Q: What does DFT-PBEsol give for SrCa₃S₄ (P4/mmm)?
A: The static dielectric constant is 12.3.

Q: What does r2SCAN+SOC give for RbMgAuS₂ (Cmme)?
A: The calculated smallest direct gap is 2.399 eV.

Q: What does WC give for Ti2PtNiCu2Al2 (P-4m2)?
A: The calculated band gap is 0.00 eV.

Task: estimate the N12 result for Ag₂CdVTe₄ (I-42m) (uniaxially strained by -0.5% along [001]).
Answer: density of states within about 0.2 eV of the Fermi level 0.389 states/eV per atom, spin polarisation near the Fermi level 97.67 %, largest spin moment on one atom 1.094 μB, energy relative to the unstrained cell 0.042 meV/atom and uniaxial stress, positive in tension -0.103 GPa

Q: What does PET-OMat-S (machine-learned potential) give for InGa₃Al₂N₆ (P3m1)?
A: The bulk modulus is 164 GPa.

Task: estimate the PBEsol+D3(BJ) result for NaInTe2 (R-3m).
Answer: formation energy -0.51 eV/atom

Task: estimate the DFT-r2SCAN result for Cd₂HgSe₃ (P-4m2).
Answer: lowest optical phonon at the zone centre (negative if imaginary) 20.47 cm⁻¹, mean lattice thermal conductivity at 300 K 1.056 W/(m K), lattice thermal conductivity across the c axis at 300 K 1.244 W/(m K), lattice thermal conductivity along the c axis at 300 K 0.679 W/(m K) and mean lattice thermal conductivity at 300 K with a single isotope of each element 1.061 W/(m K)

Q: What does DFT-r2SCAN give for AgAuCuZn (Pmmm)?
A: The volume is 15.0 Å³/atom.

Q: What does DFT-r2SCAN give for SnHf₂SiO₈ (Cmmm)?
A: The calculated smallest direct gap is 2.565 eV.

Task: estimate the optB88-vdW result for AgAuIn2 (Amm2) (on the lattice of AgZnIn2) (remark: doubtful).
Answer: mean Fermi velocity 11.04 10⁵ m/s

Task: estimate the PET-OMat-S (machine-learned potential) result for K₂Be₂PAs (P-6m2).
Answer: bulk modulus 41 GPa

Experimentally, unstrained SrC2 (I4/mmm) has a volume of 19.09 Å³/atom (diffraction).
Task: estimate the DFT-r2SCAN result for tetragonal SrC₂ (ε_biax = +1.2% in the (110) plane).
Answer: volume 19.5 Å³/atom

Q: What does SevenNet-l3i5 (machine-learned potential) give for NbNi6Al (P-6m2)?
A: The shear modulus (Hill average) is 58.89 GPa, the Young's modulus (Hill average) is 162.2 GPa, the elastic constant C11 is 309.5 GPa, the elastic constant C12 is 186.1 GPa, the elastic constant C13 is 161.5 GPa and the elastic constant C33 is 338.7 GPa.

Q: What does HSE12+SOC give for ZnHgSi2O6 (R3)?
A: The calculated smallest direct gap is 4.306 eV and the hole mass (harmonic mean over directions) is 1.660 m_e.

Task: estimate the PET-MAD-S 1.6 (machine-learned potential) result for Ti₆PtSn (Pm-3) (remark: without LO-TO splitting).
Answer: highest zone-center phonon frequency 283 cm-1

Q: What does DFT-r2SCAN give for Ca₂SnO₄ (P2₁/m) (at p = 4 GPa)?
A: The lattice constant a is 5.879 Å, the lattice constant b is 5.828 Å, the lattice constant c is 6.389 Å, the density is 4.194 g/cm³, the mean distance to the nearest neighbour is 2.030 Å and the mean distance from the Ca site to its 6 nearest neighbours is 2.397 Å.

Q: What does DFT-PBEsol give for Ba₂MgS₂Cl₂ (I4/mmm)?
A: The elastic Debye temperature is 248.5 K.

In experiments on unstrained V3Sn (A15, Pm-3n), the band gap is 0 eV (a metal, no gap).
Task: estimate the DFT-HSE06 result for A15 V₃Sn (ε_biax = -0.5% in the (001) plane).
Answer: calculated band gap 0.00 eV

Task: estimate the rev-vdW-DF2 result for Al₂S₂IBr (Cm) (remark: doubtful).
Answer: mean electron effective mass 0.54 m_e

Q: What does DFT-r2SCAN give for MgSe (P3m1) (remark: without LO-TO splitting)?
A: The highest zone-center phonon frequency is 332 cm-1.

Task: estimate the r2SCAN+D3(BJ)-ATM+SOC result for Cd3Mg2SeTe4 (I-4m2) (at 2 GPa).
Answer: volume 31.2 Å³/atom

Task: estimate the TM result for MgTi₂O₄ (Fd-3m) (+3% biaxial strain in (110), no Poisson relaxation).
Answer: calculated band gap 0.00 eV

Task: estimate the r2SCAN+D3(BJ)-ATM result for Na7NbO6 (R3).
Answer: calculated band gap 3.50 eV

Q: What does vdW-DF-C09 give for Na3Cd2Cl7 (I4/mmm) (remark: without LO-TO splitting)?
A: The highest zone-center phonon frequency is 301 cm-1.

Task: estimate the DFT-PBEsol result for V5Mo2 (I4/mmm) (at 5 GPa).
Answer: lowest optical phonon at the zone centre (negative if imaginary) 51.09 cm⁻¹

Task: estimate the DFT-PBEsol result for ZrTiZnIn (P4mm).
Answer: phonon-limited resistivity at 300 K 33.5 μΩ cm

Task: estimate the DFT-r2SCAN result for CuGeAs₂ (I-42d).
Answer: density of states within about 0.2 eV of the Fermi level 0.482 states/eV per atom, shear modulus (Hill average) 19.72 GPa, Young's modulus (Hill average) 54.48 GPa, elastic constant C11 89.64 GPa, elastic constant C12 75.28 GPa and elastic constant C13 64.37 GPa

Q: What does DFT-PBEsol give for InGaBAlP₄ (Pm) (uniaxial [001] strain of -3.6%, laterally clamped)?
A: The energy relative to the unstrained cell is 14.74 meV/atom and the uniaxial stress, positive in tension is -7.015 GPa.

Q: What does rVV10 give for Sb₂Te₃ (Cm)?
A: The highest zone-centre vibration of the computed cell is 158.8 cm⁻¹.

Q: What does DFT-HSE06 give for TiAu₂Zn (P4/mmm) (using the ScAu₂Zn cell parameters)?
A: The density of states within about 0.2 eV of the Fermi level is 0.449 states/eV per atom, the spin polarisation near the Fermi level is 16.92 % and the largest spin moment on one atom is 1.029 μB.

Q: What does DFT-r2SCAN give for ZnC₄H₄SeS₃ (P1) (remark: without LO-TO splitting)?
A: The highest zone-center phonon frequency is 3083 cm-1.

Q: What does DFT-r2SCAN give for SrYAuS3 (Cmcm)?
A: The volume is 22.9 Å³/atom.